First-principles data

formula & symmetry & functional & remark & result & measured \\
\hline
Sc2SeO6 & P321 & r2SCAN + SOC & - & valence spin splitting 0.00 meV; conduction spin splitting 0.00 meV & - \\
C14H11DyN2O11 & P-1 & r2SCAN+rVV10 shifted to the HSE06 gap & 4f levels left out & onset of direct absorption at 1 per μm 3.93 eV; calculated onset above band gap 0.08 eV; onset of direct absorption at 10 per μm 4.03 eV; direct absorption at 589 nm 0.00 per μm; efficiency of an ideal solar cell 0.5 μm thick by direct absorption 0.1 % & - \\
C7H4CdN4O3 & P21/c & r2SCAN+rVV10 & - & bulk modulus 28 GPa & - \\
Na3PoF & Pm-3m & r2SCAN shifted to the HSE06 gap & - & direct absorption at 589 nm 0.00 per μm; efficiency of an ideal solar cell 0.5 μm thick by direct absorption 9.4 % & - \\
Sc3Ni6In2 & Im-3m & r2SCAN meta-GGA & - & plasma frequency 2.15 eV; rms Fermi velocity 2.19 ×10⁵ m/s; resistivity times mean free path 25.4 ×10⁻¹⁶ Ω m² & - \\
LaCeO2Te & I4mm & r2SCAN shifted to the HSE06 gap & - & onset of direct absorption at 1 per μm 3.09 eV; calculated onset above band gap 0.38 eV; onset of direct absorption at 10 per μm 3.28 eV; direct absorption at 589 nm 0.00 per μm; efficiency of an ideal solar cell 0.5 μm thick by direct absorption 3.3 % & - \\
AcHF4 & Cmcm & r2SCAN meta-GGA & - & electrons per atom (filled shells, F 2p) 5.6; band centre from the valence band top (filled shells, F 2p) -1.04 eV & - \\
AlSnO(BO3) & Pnma & r2SCAN meta-GGA & - & energy of formation -2.54 eV/atom & - \\
Pd5Cu6Au & Cmmm & r2SCAN meta-GGA & - & colour CIELAB (L*) 82; colour CIELAB (a*) 0.00; colour CIELAB (b*) 5; colour CIELAB (C*) 5 & - \\
YAlSn2 & P4/mmm & r2SCAN meta-GGA & - & width of hyperbolic range 0.00 eV; mean interband ε2 from 800 to 2500 nm 52 & - \\
Ag5Cu3F12 & P-62m & r2SCAN+U & - & resistivity times mean free path along worst axis 416 ×10⁻¹⁶ Ω m²; spin polarisation of current -99 % & - \\
TiVSb & Pmmn & r2SCAN meta-GGA & - & field gradient Vzz (Ti) -3.88 ×10²¹ V/m²; field gradient's asymmetry (Ti) 0.52; quadrupole coupling size (Ti) 23.2 MHz; highest NQR line (Ti) 4.83 MHz; field gradient Vzz (V) -1.38 ×10²¹ V/m²; field gradient's asymmetry (V) 0.10 & - \\
η-Zr3Zn3O & - & r2SCAN meta-GGA & - & electrons per atom (filled shells, Zr 4d) 3.2; band centre from the Fermi level (filled shells, Zr 4d) -2.00 eV; electrons per atom (filled shells, Zn 3d) 9.9; band centre from the Fermi level (filled shells, Zn 3d) -7.33 eV; electrons per atom (filled shells, O 2p) 4.8; band centre from the Fermi level (filled shells, O 2p) -7.31 eV & - \\
Tl2NpO2Cl4 & C2/m & r2SCAN+rVV10 & - & sizes of spin moments (with spin-orbit coupling, Np) 0.75 μB; net spin moment (with spin-orbit coupling) 0.93 μB per formula unit & - \\
IrSbSe & P21/c & r2SCAN meta-GGA & - & mean electron mass 0.57 m_e & - \\
Y2RhIrGa2 & Pmc21 & r2SCAN meta-GGA & - & states at the Fermi level per eV per atom of its element (Y 4d) 0.72; states at the Fermi level per eV per atom of its element (Rh 4d) 0.41; states at the Fermi level per eV per atom of its element (Ir 5d) 0.41; states at the Fermi level per eV per atom of its element (Ga 4s) 0.024; states at the Fermi level per eV per atom of its element (Ga 4p) 0.68 & - \\
Tl2YGaI6 & R3 & r2SCAN+rVV10 & - & field gradient Vzz (Y) 0.34 ×10²¹ V/m²; field gradient's asymmetry (Y) 0.00; field gradient Vzz (Ga) 0.57 ×10²¹ V/m²; field gradient's asymmetry (Ga) 0.00; quadrupole coupling size (Ga) 2.37 MHz; highest NQR line (Ga) 1.18 MHz & - \\
vanadium(III) phosphate & P63mc & r2SCAN+U & - & distance to the next valence band of its spin 0.09 eV & - \\
La2Pt4CuSi3 & P-4m2 & r2SCAN meta-GGA & - & colour CIELAB (L*) 74; colour CIELAB (a*) 2; colour CIELAB (b*) 1; colour CIELAB (C*) 2 & - \\
Ca2Au3Zn4Ga & P-4m2 & r2SCAN meta-GGA & - & states at Fermi level with spin-orbit coupling 0.44 per eV per atom & - \\
SrAl2GeO6 & C2/c & r2SCAN meta-GGA & - & elastic constant (C44) 29.4 GPa; elastic constant (C55) 48.8 GPa; elastic constant (C66) 42.9 GPa; elastic constant (C15) 15.6 GPa; elastic constant (C25) 8.3 GPa; elastic constant (C35) 7.4 GPa & - \\
C10H13N3O3 & P21 & r2SCAN + SOC & - & valence spin splitting 0.00 meV; conduction spin splitting 0.00 meV & - \\
Ca2Au2Sb & Immm & r2SCAN+rVV10 & - & states at Fermi level with spin-orbit coupling 0.38 per eV per atom & - \\
K3Ce2ThSe6 & C2/m & HSE06 hybrid DFT & - & calculated band gap 0.00 eV & - \\
LaFeRhSi2 & I-4m2 & r2SCAN meta-GGA & - & Curie Weiss temperature -940 K & - \\
RhPdGe2 & P21/m & r2SCAN meta-GGA & - & elastic constant (C44) 76.4 GPa; elastic constant (C55) 94.4 GPa; elastic constant (C66) 81.9 GPa; elastic constant (C15) 2.2 GPa; elastic constant (C25) -1.1 GPa; elastic constant (C35) 3.8 GPa & - \\
Y2AlSi2 & P4/mbm & r2SCAN meta-GGA & - & volume 20.2 Å³/atom & Y2AlSi2 (Immm): volume = 20.17 Å³/atom (diffraction) \\
MnAl & Pmma & r2SCAN meta-GGA & - & permittivity at 633 nm (ε1) -3.9; permittivity at 633 nm (ε2) 24 & - \\
BaIr4In2Sn4 & I-42m & r2SCAN meta-GGA & - & field gradient Vzz (Ba) 12.5 ×10²¹ V/m²; field gradient's asymmetry (Ba) 0.00; quadrupole coupling size (Ba) 71.3 MHz; highest NQR line (Ba) 35.7 MHz; field gradient Vzz (In) -22.2 ×10²¹ V/m²; field gradient's asymmetry (In) 0.58 & - \\
Ag6InSb & P-6m2 & r2SCAN meta-GGA & - & colour CIELAB (L*) 86; colour CIELAB (a*) 5; colour CIELAB (b*) 4; colour CIELAB (C*) 7 & - \\
TaMo3B2C2 & Amm2 & r2SCAN meta-GGA & - & mean Bader basin volume (Ta) 10.9 Å³; mean Bader basin volume (Mo) 12.1 Å³; mean Bader basin volume (B) 8.3 Å³; mean Bader basin volume (C) 10.2 Å³ & - \\
Ca2NiSn6 & Amm2 & r2SCAN meta-GGA & - & absorption of a small sphere in water (400 to 700 nm) 18 μm²/μm³; absorption of a small sphere in water (700 to 1350 nm) 4.7 μm²/μm³ & - \\